Calculated properties

| Crystal | Space group | System | lab value | Functional | Remark | Result |
|---|---|---|---|---|---|---|
| SnSSe | C2/m | isolated sheet, thickness 1 layer | - | HSE06 hybrid DFT | - | CBM depth below vacuum 5.02 eV |
| ZrTiH2 | Pmmm | neutral Zr-on-Ti antisite, 32-atom cell, from the pure elements | - | r2SCAN+D3(BJ) | - | defect formation energy -0.07 eV |
| Co2Ni2GeSi3 | Pm | - | - | DFT (PBEsol) | - | volume 11.9 Å³/atom |
| In2Ga2AlSb5 | R3m | (11-20) surface, 6.8 Å film | - | DFT (PBEsol) | doubtful: it includes the strain energy of another functional's geometry | surface formation energy 0.51 J m⁻² |
| Ga3Al3N5P | P3m1 | neutral native aluminum interstitial (Al_{i}), 36-atom cell, μ_i = μ_i(pure element) | - | r2SCAN meta-GGA | - | defect formation energy 3.77 eV |
| LaYO3 | C2/m | - | - | DFT (PBE) | doubtful: it includes the strain energy of another functional's geometry | formation energy from the elements -3.39 eV atom⁻¹ |
| Be5CdO6 | Cm | - | - | PBE+D3(BJ) | - | volume 8.2 Å³/atom |
| D019 NbCo3 (0001) surface | - | t_film = 6.2 Å | - | DFT (PBE) | - | surface formation energy 2.66 J m⁻² |
| Si3C | P-4m2 | phosphorus-for-silicon substitution (PSi) (next to 2 C), 1 out of 24 | - | GFN1-xTB (tight binding) | - | mean density of states in a window of roughly ±0.4 eV centred on E_F 0.162 states/eV per atom |
| TaWGe2Si2 (1 0 0) surface | C2/m | t_film = 8.2 Å | - | PET-OMAD-S (machine-learned potential) | - | surface formation energy 1.79 J m⁻² |
| MgAg3 (1 0 0) surface | I4/mmm | t_film = 8.1 Å | - | DFT (PBEsol) | - | mean density of states in a window of roughly ±0.2 eV centred on E_F 0.321 states/eV per atom |
| GaAl5Sb3As3 | Pm | - | - | DFT (PBEsol) | - | volume 25.9 Å³/atom |
| HfZrTi4N6 | C2 | - | - | SCAN | doubtful: it includes the strain energy of another functional's geometry | formation energy from the elements -1.94 eV atom⁻¹ |
| 1T-hafnium(IV) sulfide | P-3m1 | isolated sheet, 4-layer | - | DFT-LDA | - | ionization potential 6.23 eV |
| β-indium(II) selenide | - | isolated sheet, 2-layer | bulk InSe (P63/mmc): band gap 1.34 eV (12 K, photoluminescence) | HSE06@PBE | - | computed E_g (direct) 1.689 eV |
| GaAl2PAs2 (0 1 0) surface | Imm2 | t_film = 6.0 Å | - | DFT (PBE) | - | surface formation energy 0.79 J m⁻² |
| ordered InP0.2As0.8 (11-20) surface | R3m | t_film = 6.4 Å | - | DFT (PBEsol) | - | CBM depth below vacuum 4.57 eV |
| WRuP2 (0 1 0) surface | Pmn21 | t_film = 17.4 Å | - | PET-MAD-S 1.6 (machine-learned potential) | - | surface formation energy 2.41 J m⁻² |
| NbW2S5Se | Cm | isolated sheet, 2-layer | - | PBE+D3(BJ) | - | mean density of states in a window of roughly ±0.2 eV centred on E_F 0.388 states/eV per atom |
| tetragonal silicon(IV) sulfide (1 1 0) surface | I-42d | t_film = 11.4 Å | - | PBE+D3 | doubtful: it includes the strain energy of another functional's geometry | surface formation energy 0.71 J m⁻² |
| VSe (vanadium(II) selenide) | P63/mmc | - | - | WC | not the ground state | mean density of states in a window of roughly ±0.4 eV centred on E_F 0.968 states/eV per atom; spin polarization near the Fermi level 44.31 %; maximum spin magnetic moment on a single atom 1.720 Bohr magnetons |
| Mg2CdZnS4 | P3m1 | (11-20) surface, 8.1 Å film | - | DFT (PBE) | - | mean nearest-neighbour distance 2.383 Å; slab thickness between the outermost nuclei 6.748 Å; minimum distance between any two atoms 2.263 Å |
| AlBN2 | Pmc21 | (010) surface, 10.0 Å film | - | DFT (PBEsol) | - | CBM depth below vacuum 3.22 eV |
| Be3ZnS2Te2 (11-20) surface | R3m | t_film = 7.7 Å | - | HSE06 hybrid DFT | - | CBM depth below vacuum 3.01 eV |
| diamond-cubic Ge | Fd-3m | (001) surface, 10.0 Å film, hydrogen-capped | - | DFT (PBEsol) | - | CBM depth below vacuum 3.62 eV |
| YMnCo | Imma | neutral Co vacancy, 36-atom cell | - | DFT (PBEsol) | - | average outward displacement of the defect's nearest neighbors 0.038 Å; largest displacement of a host atom 0.107 Å |
| SrCa2Cu3O6 | P2/m | Cl substituting for O (site 1 of 2), 1 in 12 | - | r2SCAN meta-GGA | - | mean density of states in a window of roughly ±0.4 eV centred on E_F 0.158 states/eV per atom |
| LaB3C3 | R3m | - | - | DFT (PBEsol) | - | lattice parameter a 6.136 Å; lattice parameter c 6.314 Å; D_calc 5.017 g/cm³; mean nearest-neighbour distance 1.681 Å; mean separation ⟨d⟩ between lanthanum and its 6 closest neighbors 2.638 Å |
| huntite-type YFe3B4O12 | R32 | - | - | DFT (PBE) | not the ground state | maximum spin magnetic moment on a single atom 4.076 Bohr magnetons |
| Cd5S2Se2Te | I-4m2 | - | - | DFT (PBE) | doubtful: it includes the strain energy of another functional's geometry | formation energy from the elements -0.56 eV atom⁻¹ |
| Pb3Se2Te | C2/c | (010) surface, 19.8 Å film | - | AM05 | - | CBM depth below vacuum 4.14 eV |
| MgHfO3 (magnesium hafnate) | C2/m | - | - | DFT (PBEsol) | - | electron band mass 1.56 m_0 |